CuCdAlS$_{3}$ [Cm, No. 8], neutral cadmium-site vacancy (V$_{Cd}$), supercell of 36 atoms / Hartree-Fock / maximum spin magnetic moment on a single atom: 0.567 μ_B
NbFePd₁₄ [No. 123], substitutional Co on the Pd site (site 4 of 5), 1/28 substitution / r²SCAN / mean density of states in a window of roughly ±0.4 eV centred on E$_{F}$: 0.816 states/eV per atom / spin polarization near E$_{F}$: -16.08 % / total spin moment per cell: 11.56 μ_B / maximum spin magnetic moment on a single atom: 3.571 μ_B
Pt$_{5}$Ni$_{7}$ [C2/m, No. 12] / r²SCAN / ΔE$_{f}$: -0.08 eV/atom
TiS2I2 [C2/m], sheet, 1 layer / r²SCAN+D3(BJ) / conduction band minimum below the vacuum level: 5.05 eV
CdSn$_{7}$O$_{8}$ [Amm2, No. 38], neutral tin-site vacancy (V$_{Sn}$) (site 5 of 5), 32-atom host supercell, chemical potentials taken from the elemental phases / r²SCAN+D3(BJ) / ΔE$_{f}$: 3.66 eV
BiSbOS$_{2}$ [P4/nmm, No. 129], substitutional phosphorus on the sulfur site (P$_{S}$) (1-fold site), P doping level: 5% / mTASK (remark: doubtful) / calculated maximum bandgap in the neighbourhood of the Fermi energy: 0.643 eV
AgCNS [Pnnm, No. 58], substitutional copper on the silver site (Cu$_{Ag}$), 1 of 8 replaced / evGW0@PBEsol / calculated maximum bandgap in the neighbourhood of the Fermi energy: 3.503 eV / calculated ε(lowest unoccupied) − ε(highest occupied): 3.503 eV [measured: AgCNS (C2/c): band gap 3.4 eV (powder, nanostructure, diffuse reflectance)]
Ir4Al [I4/m], (110) surface, 8.5 Å film / LDA / mean density of states in a window of roughly ±0.2 eV centred on E$_{F}$: 0.748 states/eV per atom
Hf$_{2}$Ti$_{2}$Al$_{3}$ [Cmmm, No. 65], neutral hafnium-site vacancy (V$_{Hf}$), supercell of 28 atoms / r²SCAN+SOC / mean density of states in a window of roughly ±0.4 eV centred on E$_{F}$: 0.677 states/eV per atom
Pb2HgS3 [C2/m], (010) surface, 14.8 Å film / HISS+SOC / conduction band minimum below the vacuum level: 4.12 eV
ordered Si$_{0.5}$Ge$_{0.25}$Sn$_{0.25}$ [P$\bar{3}$m1, No. 164] / HSE06 / calculated maximum bandgap in the neighbourhood of the Fermi energy: 0.459 eV / calculated ε(lowest unoccupied) − ε(highest occupied): 0.459 eV
ZrCoGa$_{2}$(0 0 1) slab [Cmcm, No. 63], 9.5-Å-thick slab / HSE06 / E$_{vac}$ − E$_{F}$: 4.16 eV
silver sulphite (Ag$_{2}$SO$_{3}$) [P2$_{1}$/c, No. 14] / mTASK / calculated E$_{gap}$: 3.34 eV [measured: optical gap 3.31 eV (powder, UV-vis diffuse reflectance)]
WPd$_{12}$ [Im$\bar{3}$, No. 204], substitutional cobalt on the palladium site (Co$_{Pd}$), 1 of 24 replaced / SOGGA (remark: doubtful: it includes the strain energy of another functional's geometry) / substitution energy E$_{sub}$: 0.60 eV
LiTi$_{3}$Co$_{8}$Si$_{4}$ [Pm$\bar{3}$m, No. 221] / OFR2 / net magnetic moment μ: 0.31 Bohr magnetons per atom
La$_{6}$Ge$_{3}$I$_{5}$ [P$\bar{1}$, No. 2], substitutional tellurium on the iodine site (Te$_{I}$) (site 2 of 3), 1 of 10 replaced / PBEsol / mean density of states in a window of roughly ±0.4 eV centred on E$_{F}$: 0.281 states/eV per atom
La$_{5}$GaSe$_{4}$(1 0 0) slab [I4/m, No. 87], 19.2-Å-thick slab / vdW-DF (remark: doubtful: it includes the strain energy of another functional's geometry) / surface formation energy: 0.90 J m⁻²
MgLaPdSi$_{2}$ [I$\bar{4}$m2, No. 119], substitutional tin on the silicon site (Sn$_{Si}$), 1 of 10 replaced / PET-OMAD-S (machine-learned potential) / substitution energy E$_{sub}$: 0.42 eV
CdHgZn$_{2}$Te$_{4}$ [I$\bar{4}$, No. 82] / r²SCAN0 / calculated E$_{gap}$: 2.25 eV
Pd$_{7}$Ag$_{6}$ [R$\bar{3}$m, No. 166] / PET-MAD-S 1.6 (machine-learned potential) / Voigt–Reuss–Hill shear modulus: 30.21 GPa / VRH Young's modulus: 83.79 GPa / C$_{11}$: 186.7 GPa / C$_{12}$: 101.3 GPa / C$_{13}$: 82.72 GPa / C$_{33}$: 201.6 GPa
Fe$_{4}$Ni [R$\bar{3}$m, No. 166] / BEEF-vdW / net magnetic moment μ: 2.21 Bohr magnetons per atom [measured: Fe0.8Ni0.2 (alloy): saturation moment per atom 2.22 μB]
SrMg6Ge2 [P4/mmm], Bi substituting for Ge, 1 in 8 / r²SCAN / substitution energy E$_{sub}$: 0.14 eV
Ni2AuAgSn4 [C2/m], (010) surface, 10.2 Å film / LDA (remark: doubtful: it includes the strain energy of another functional's geometry) / surface formation energy: 1.29 J m⁻²
PdCrO$_{4}$(1 1 0) slab [I4$_{1}$md, No. 109], 8.9-Å-thick slab / HISS (remark: doubtful) / conduction band minimum below the vacuum level: 6.52 eV